{"compound": "orthorhombic tungsten ditelluride", "method": "r2SCAN-L", "local spin moment on W [μ_B]": 0.00}
{"compound": "mercury telluride (HgTe)", "space_group": "F-43m, cubic", "method": "GGA-PBE", "formation energy per atom [eV/atom]": -0.17, "expt.": "formation enthalpy = -7.6 kcal/mol (298 K)"}
{"compound": "L12 YbIn3", "method": "revPBE", "volume per atom [Å³ per atom]": 26.3, "expt.": "volume = 24.51 Å³/atom (diffraction)"}
{"compound": "tetragonal dimanganese antimonide", "method": "RPBE", "total magnetic moment per atom [Bohr magnetons per atom]": 0.40, "expt.": "saturation moment per atom = 0.624 μB"}